With DFT (LDA), we obtain for SrPbWMoO8 (I-4) (on the lattice of BaSrWMoO8) a calculated smallest direct gap of 3.570 eV. With DFT-r2SCAN, we obtain for RbIBr2 (R-3m) an energy of formation of -1.19 eV/atom. Calculations on B2 RhAl (Pm-3m) with DFT (LDA) yield a volume of 12.8 Å³/atom. With GW (G0W0@r2SCAN), we obtain for PbHfO3 (Cm) a calculated band gap of 3.39 eV. In the lab, PbHfO3 (perovskite, Pbam) shows a band gap of 3.4 eV (optical measurement). With PET-OMat-S (machine-learned potential), we obtain for Ca4Co4BCSi2 (C2/m) an energy of formation of -0.30 eV/atom. With vdW-DF3-opt1, we obtain for ordered Ga0.25Al0.75Sb0.75As0.25 (Pmm2) an energy of formation of -0.21 eV/atom. Calculations on GaAl2N2As (I-4m2) with DFT-r2SCAN yield a lattice constant a of 3.423 Å, a lattice constant c of 14.47 Å, a density of 4.440 g/cm³ and a mean distance to the nearest neighbour of 2.037 Å. With DFT-PBEsol, we obtain for BaHfBi2 (R-3m) a lowest optical phonon at the zone centre (negative if imaginary) of 73.61 cm⁻¹. With DFT (LDA), we obtain for TiSi2-type RuAl2 (+1.5% uniaxial strain along [010], other dimensions held) (remark: without LO-TO splitting) a top optical phonon of 472 cm-1. Calculations on δ-AuSn (P63/mmc) (+1% uniaxial strain along [11-20]) with DFT (LDA) yield a density of states within about 0.2 eV of the Fermi level of 0.330 states/eV per atom and a mean Fermi velocity of 11.35 10⁵ m/s. With DFT-HSE06, we obtain for LaRh2Zn3 (P6/mmm) (-1% uniaxial strain along [1-100]) a lowest optical phonon at the zone centre (negative if imaginary) of 89.06 cm⁻¹. With DFT-PBEsol, we obtain for LaLuTa2O8 (C2) a calculated band gap of 3.98 eV. With PET-OMAD-S (machine-learned potential), we obtain for MgTaRuIr (F-43m) a shear modulus (Hill average) of 112.1 GPa, a Young's modulus (Hill average) of 287.2 GPa, an elastic constant C11 of 343.2 GPa, an elastic constant C12 of 156.9 GPa, an elastic constant C44 of 126.8 GPa and a Poisson's ratio (Hill average) of 0.281. With rMS-RPBEl, we obtain for NbTi4Mo (P3m1) a calculated band gap of 0.00 eV. Calculations on Ni3AgN (Pm-3m) (-1.5% biaxial strain in the (001) plane) with DFT-HSE06 yield a calculated band gap of 0.00 eV. Calculations on PdAu7 (Fm-3m) with PET-OMAD-S (machine-learned potential) yield an energy of formation of -0.04 eV/atom. With DFT-HSE06, we obtain for ordered ZnGe0.5Si0.5N2 (I-4) a calculated band gap of 4.01 eV. Calculations on Cs2KMoBrF5 (I4mm) (-3% biaxial strain in the (001) plane) with DFT-HSE06 yield a strain normal to the (001) plane of 7.748 %. With DFT-r2SCAN, we obtain for HgIn4Sb4S (R3m) a volume of 33.6 Å³/atom. With r2SCAN+D3(BJ), we obtain for RhInBr6 (C2) (remark: doubtful) a hole mass (harmonic mean over directions) of 1.912 m_e. Calculations on SrCaAuP (F-43m) with PBEsol on HSE06 bands with spin–orbit coupling yield an electron mobility at 300 K (mean over directions) of 247.5 cm²/(V s) and a hole mobility at 300 K (mean over directions) of 430.5 cm²/(V s). With DFT-PBEsol, we obtain for LiRhS2 (P-3m1) (remark: doubtful: two programs disagree under PBEsol) a mean lattice thermal conductivity at 300 K of 11.70 W/(m K), a lattice thermal conductivity across the c axis at 300 K of 16.50 W/(m K), a lattice thermal conductivity along the c axis at 300 K of 2.097 W/(m K) and a mean lattice thermal conductivity at 300 K with a single isotope of each element of 11.81 W/(m K). Calculations on BaSrBi2S5 (Cm) with AM05 yield a mean electron mass of 0.34 m_e. Calculations on wurtzite SiC (+2.4% biaxial strain in the (11-20) plane) with DFT-PBEsol yield a lowest optical phonon at the zone centre (negative if imaginary) of 252.2 cm⁻¹, a mean electronic relative permittivity of 7.293 and a long-wavelength refractive index (mean over directions) of 2.700. In the lab, unstrained SiC (2H, P63mc) shows an electronic permittivity of 6.84 (along c) and a refractive index of 2.6686 (at 500 nm).